Computed values

| Formula | Symmetry | Theory | Remark | Net moment [μB per atom] | experiment |
|---|---|---|---|---|---|
| CsSbCl4 | P-1 | vdW-DF3-opt2 | - | 0.00 | - |
| Li9Mn7O16 | P-1 | r2SCAN+U | the magnetic order is undecided | 0.12 | - |
| aluminum orthoborate (AlBO3) | Cc | r²SCAN | - | 0.00 | - |
| Ba3Y4O9 | R-3 | r2SCAN+rVV10 | - | 0.00 | - |
| Ti5Ge2Si2 | Cmce | r²SCAN | the magnetic order is undecided | 0.10 | - |
| Rb2Pd(IO3)6 | R-3 | r²SCAN | - | 0.00 | - |
| chalcopyrite cadmium silicon arsenide | - | r2SCANh | - | 0.00 | - |
| PrIr2Sb2 | P4/nmm | r²SCAN | 4f moments left out | 0.00 | - |
| CrCd4In7Sn4As16 | I-4 | r2SCAN+rVV10 | the magnetic order is undecided | 0.09 | - |
| MnZr3S8 | R-3m | r2SCAN+rVV10 | - | 0.00 | - |
| CdSn2Te | I-42d | r2SCAN+rVV10 | - | 0.00 | - |
| ilmenite nickel titanate | - | r²SCAN | - | 0.00 | saturation moment per atom = 0.446 μB (in a saturating field, 1.5 K, pulsed-field magnetisation) |